First-principles data

[DFT-HSE06] Hf2Si, film with its surfaces parallel to the (10-10) planes, thickness ~12 Å, Ta replacing the outermost Hf atoms: D(E) averaged from about 0.2 eV below to about 0.2 eV above E_F = 0.527 states/eV per atom
[r²SCAN+SOC] Ca4MgAg5 (P4/mmm), Sc_Ca (8-fold site), 1 out of 16: D(E) averaged from about 0.4 eV below to about 0.4 eV above E_F = 0.557 states/eV per atom
[DFT (LDA)] MgCd2SeTe2 (P3m1), Sb substituting for Te (site 4 of 4), 1 in 12 (remark: doubtful): total magnetic moment per cell = 0.002 Bohr magnetons, largest atomic spin magnetic moment = 0.000 Bohr magnetons
[DFT-r2SCAN] monoclinic Ag2CO3, Zn_Ag, 1 out of 12: calculated largest E_g near the Fermi energy = 0.659 eV, calculated E_gap (HOMO-LUMO) = 0.000 eV; vs observed: Ag2CO3 (P21/m): optical gap = 2.36 eV (from a Tauc plot for an indirect gap, at an unstated temperature, by diffuse reflectance, on a powder)